compound; symmetry; system; observed; functional; remark; result
L10 PdFe; -; ferromagnetic; PdFe (P4/mmm): ordered moment 3.01 μB (for Fe, extrapolated from room temperature to 0 K, by neutron diffraction); revPBE; -; "DOS near EF (about ±0.4 eV) 0.686 states/eV per atom; spin polarisation near the Fermi level -58.40 %; maximum local spin moment 3.029 μB"
cesium tellurium iodide; #225; +2% [111] uniaxial strain, lateral dimensions fixed; unstrained Cs2TeI6 (Fm-3m): optical gap 1.59 eV (approximate, UV-visible diffuse reflectance); LDA; -; theoretical band-gap energy 0.97 eV
alpha-quartz silica; -; +2% biaxial strain parallel to (0001); unstrained SiO2 (P42/mnm): optical gap 8.75 eV (single crystal, 290 K, optical absorption threshold); HSE; -; theoretical Eg^dir 7.703 eV
MnGa₄; #229; uniaxial strain ε = -3% along [111]; -; GGA-PBE; -; average volume per atom 17.4 Å³/atom
Mn₃Co₃GaGe; #99; -; -; GGA-PBEsol; -; average volume per atom 11.4 Å³/atom
ilmenite-type MnSnO3; R-3; -2.25% biaxial strain in the (0001) plane; unstrained MnSnO3 (R-3): a = 5.359, c = 14.505 Å (diffraction); r²SCAN; -; "a-axis length 5.248 angstrom; unit-cell parameter c 14.84 angstrom; density 6.240 g/cc; ⟨dNN⟩ 2.043 angstrom; distance from manganese to the closest atom in its first coordination shell 2.098 angstrom; longest Mn bond length in the first coordination shell 2.303 angstrom"
BaHg₂Si₂Se₇; #7; -; -; GGA-PBEsol; -; hole effective mass (harmonic mean over directions) 0.783 m0
TiSiC₂; #8; at 6 GPa; -; HSEsol; -; theoretical band-gap energy 1.63 eV
ordered KCl₀.₅Br₀.₅; #166; ε_biax = -3% in the (0001) plane, all other strains zero; -; MACE-MPA-0+D3(BJ) (machine-learned potential); -; wavenumber of the lowest-lying optical phonon at the Brillouin zone centre (negative if imaginary) 92.98 1/cm
NbP2; P6/mmm; -; -; GGA-PBEsol; doubtful; "DOS near EF (about ±0.2 eV) 0.646 states/eV per atom; mean Fermi speed 6.581 10⁵ m/s"
AlBAs2; R3m; -; -; LDA; -; theoretical band-gap energy 0.33 eV
Y₄Se₃; #166; -; -; GGA-PBEsol; -; formation enthalpy -1.58 eV/atom
cadmium diphosphide; #98; -; CdP2 (P43212): band gap 2.02 eV (single crystal, 293 K); HSE06@PBE; -; theoretical band-gap energy 1.28 eV
ZrGe₄SiN₈; #160; -; -; GGA-PBEsol; -; "elastic modulus C13 127.5 GPa; elastic modulus C33 421.6 GPa; elastic modulus C44 98.65 GPa; Poisson's ratio from the Hill-averaged bulk and shear moduli 0.288; aggregate compressional wave velocity VP 7.963 km s⁻¹; aggregate shear-wave velocity VS 4.347 km s⁻¹"
ZrVC2; P4/mmm; -; -; r²SCAN; -; average volume per atom 11.1 Å³/atom
As2Te3; C2/m; -0.8% uniaxial strain along [100]; unstrained As2Te3 (C2/m): band gap 1.0 eV (298 K); HSE06@PBE; -; theoretical band-gap energy 0.45 eV
SnSSe; -; sheet, +2.25% uniaxial strain in its plane, at right angles to a shortest lattice vector, other dimensions held; -; GGA-PBE; -; theoretical band-gap energy 0.76 eV
wurtzite aluminum arsenide; -; +1.5% biaxial strain parallel to (0001); unstrained AlAs (F-43m): volume 22.67 Å³/atom (diffraction); SevenNet-0 (machine-learned potential); -; average volume per atom 24.1 Å³/atom
Ge₂Sb₂Se₅; #8; +1.6% biaxial strain parallel to (010); -; r²SCAN; -; "longest Ge bond length in the first coordination shell 3.399 angstrom; relative change in the (010) interplanar spacing -0.107 %"
ordered WS₀.₂₅Se₁.₅Te₀.₂₅; #8; -2.25% biaxial strain parallel to (100); -; r²SCAN+D3(BJ); doubtful; me* 0.45 m0
YSc2In2N5; Amm2; -; -; r²SCAN; -; "density 6.273 g/cc; ⟨dNN⟩ 2.283 angstrom; a-axis length 4.659 angstrom; cell length b 4.661 angstrom; unit-cell parameter c 23.33 angstrom"
Y₂GeSiO₇; #8; -0.5% biaxial strain parallel to (010); -; SevenNet-l3i5 (machine-learned potential); -; "E_strain 0.443 meV per atom; average in-plane stress (tensile positive) -1.011 GPa"
Rb3Na2Br5; I4/mmm; +3% biaxial strain in the (001) plane; -; HSE; -; theoretical band-gap energy 4.87 eV
ordered Cd₀.₅Zn₀.₅Mn₂O₄; #22; +1.5% biaxial strain parallel to (001); -; MACE-MPA-0 (machine-learned potential); doubtful; "E_strain 2.943 meV per atom; average in-plane stress (tensile positive) 2.567 GPa"
HfGeSi₂O₈; #119; -; -; GGA-PBE; -; theoretical Eg^dir 1.332 eV
zinc sulphate; #216; at 3 GPa; -; PET-OMat-S (machine-learned potential); without LO-TO splitting; top zone-centre optical mode 1153 1/cm
Hf₂ZrGeO₈; #25; -; -; SevenNet-0 (machine-learned potential); -; average volume per atom 11.2 Å³/atom
periclase (magnesium oxide); -; +0.8% biaxial strain parallel to (111); unstrained MgO (Fm-3m): band gap 8.0 eV (probably optical gap); HSE06@PBE; -; theoretical band-gap energy 6.06 eV
rock-salt yttrium monoselenide; #225; +2.4% biaxial strain parallel to (001); -; GGA-PBEsol; -; "DOS near EF (about ±0.2 eV) 0.511 states/eV per atom; mean Fermi speed 8.082 10⁵ m/s; E_strain 16.97 meV per atom; average in-plane stress (tensile positive) 4.731 GPa"
ZnAg6Cl8; Fm-3m; -; -; PET-OMat-S (machine-learned potential); -; elastic modulus C44 4.13 GPa
CdCl2-type NiCl2; R-3m; -3% biaxial strain in the (0001) plane; -; LDA (VWN)+U; doubtful; me* 1.72 m0
HfVMoN₃; #156; at 4.5 GPa; -; GGA-PBE; -; "a-axis length 3.179 angstrom; unit-cell parameter c 7.115 angstrom; density 9.797 g/cc; ⟨dNN⟩ 2.085 angstrom; average distance from the Hf site to its 6 nearest neighbors 2.194 angstrom"